Calculated properties

## IrCo (R-3m), (0001) biaxial strain, ε = +0.5%
GGA-PBEsol results
volume: 12.5 Å^3/atom

## RbCuO (I4/mmm), I4/mmm symmetry prior to optimization
revPBE+D3(BJ) results
volume: 21.4 Å^3/atom
lab value: volume = 22.04 Å³/atom (diffraction)